Calculations on 4H-ZnS in P63mc with GGA-PBE yield a volume per atom of 20.3 Å³/atom. When it is measured, the volume is 19.81 Å³/atom (4-layer polytype, diffraction).
Calculations on ordered Mg0.2Zn0.8O in Cm (ε_biax = -1.2% in the (100) plane) with DFT-LDA (remark: doubtful: the differences between the cells may be largely numerical noise or rounding) yield a directionally averaged hole effective mass (harmonic mean) of 0.545 m_e.